DFT results

1. PbSi3CGe3 (Amm2), fixed SnSi3CGe3 cell: PET-OMAD-S (machine-learned potential) (remark: without LO-TO splitting) highest optical phonon frequency at Γ 650 1/cm
2. Be2Mg2Se3Te (R3m), -2% uniaxial strain along [1-100]: PBEsol (remark: doubtful) mean high-frequency relative permittivity 5.969, static refractive index n(0) averaged over directions 2.443
3. Mn2BaAs2O (P4/mmm): LDA electronic density of states near the Fermi level (within about 0.4 eV) 0.663 states/eV per atom, highest spin moment of any atom 3.026 μ_B
4. BiInK2Cl6 (R3), strained +2.25% in shear between [11-20] and [0001]: r2SCAN static dielectric constant ε0 18
5. ZrLiNO (Pmmn), fixed LiTiNO cell: PBEsol frequency of the lowest Γ-point optical mode (negative values denote imaginary frequencies) 163.0 1/cm
6. ZnY2ScN (P4/mmm): HSE06 (remark: doubtful: it includes the strain energy of another functional's geometry) formation energy from the elements -1.0 eV per atom
7. Mg2SiGeAs4 (I-4): PBEsol (remark: doubtful) static dielectric constant ε0 13
8. AlZnAgTe3 (Cm): PBEsol ΘD (elastic) 201.4 K
9. RuAl (P2/m), on the lattice of AgAl: N12 calculated bandgap energy 0.0 eV [expt.: unstrained RuAl (Pm-3m): band gap 0 eV (metallic, no gap)]
10. GaVF6 (R-3), (0001)-plane biaxial strain: +2.25%: LDA (remark: doubtful: it relaxed to a cell whose proportions differ from the given one's by over 8%) highest spin moment of any atom 1.800 μ_B, energy relative to the unstrained structure 2.560 meV/atom, average in-plane stress (tensile positive) 1.619 GPa
11. Al4PAsSb2 (Amm2): PBEsol (remark: without LO-TO splitting) highest optical phonon frequency at Γ 373 1/cm
12. SnMg3SrN4 (Cm): PBEsol (remark: doubtful) static dielectric constant ε0 21
13. MoMgN2 (P63/mmc), +1.6% axial strain in the [11-20] direction: PET-OMat-S+D3(BJ) (machine-learned potential) energy relative to the unstrained structure 3.744 meV/atom, uniaxial stress (tension positive) 7.949 GPa
14. CaCo3B2 (P6/mmm): MS-PBEl electronic density of states near the Fermi level (within about 0.2 eV) 0.264 states/eV per atom
15. LaHS2 (P21/m): HSE12s calculated bandgap energy 3.4 eV
16. 2H-molybdenum ditelluride (P63/mmc), +2.25% axial strain in the [1-100] direction: r²SCAN+rVV10 energy relative to the unstrained structure 4.407 meV/atom, uniaxial stress (tension positive) 2.494 GPa